orthorhombic BaCu$_{2}$Al (010) surface (Pmmn), film 3.5 angstroms in thickness by DFT-PBEsol -> surface formation energy 1.05 J/m²
tetragonal HgZnSe$_{2}$ (110) surface (I-42d), film 6.3 angstroms in thickness by HLE16 -> ionization potential 7.11 eV
HgZn2S3 (R3m), Al substituting for Zn (site 1 of 2), 1 in 8 by hybrid DFT (HSE06) (remark: doubtful: it includes the strain energy of another functional's geometry) -> ΔE$_{sub}$ 0.74 eV
monoclinic Ni$_{2}$AlP (010) surface (P2$_{1}$/c), film 13.6 angstroms in thickness by r2SCAN+rVV10 -> electronic DOS in a window of about ±0.2 eV centered on the Fermi energy 0.389 states/eV per atom
cubic HfFePtAl (F-43m) by PBEsol+DMFT -> calculated energy gap 0.00 eV
tetragonal Ca$_{2}$AuGa (P4/mmm) by DFT (r2SCAN) -> bulk modulus K 48 GPa
tetragonal LaRh$_{2}$GaGe (I4mm), substitutional tin on the gallium site, site fraction 1/5 by r2SCAN+D3(BJ)-ATM+SOC -> ΔE$_{sub}$ 0.46 eV
trigonal TaMoAs$_{2}$ (10-10) surface (P-3m1), film 5.7 angstroms in thickness by HISS+SOC -> electron work function 4.83 eV
chalcopyrite silver aluminium diselenide, substitutional titanium on the aluminum site, site fraction 1/10 by r2SCAN+rVV10 -> calculated largest spacing between adjacent energy levels near the Fermi level 0.875 eV, calculated HOMO-LUMO energy gap ΔE$_{HL}$ 0.688 eV [measured: undoped AgAlSe2 (I-42d): band gap = 2.7 eV (powder, diffuse reflectance)]
C15 TmAl$_{2}$ by DFT (r2SCAN) -> electronic DOS in a window of about ±0.4 eV centered on the Fermi energy 1.757 states/eV per atom, spin polarization near the Fermi level -71.82 %, maximum site-projected spin moment 1.566 Bohr magnetons
TiIr, (010)-oriented slab, ~8 Å thick ({110} of the parent tetragonal lattice), outermost Ir replaced by Co by hybrid DFT (HSE06) -> electronic DOS in a window of about ±0.2 eV centered on the Fermi energy 0.611 states/eV per atom
orthorhombic Sc$_{2}$SbS (001) surface (Pnma), film 6.5 angstroms in thickness by DFT (r2SCAN) -> electronic DOS in a window of about ±0.2 eV centered on the Fermi energy 1.240 states/eV per atom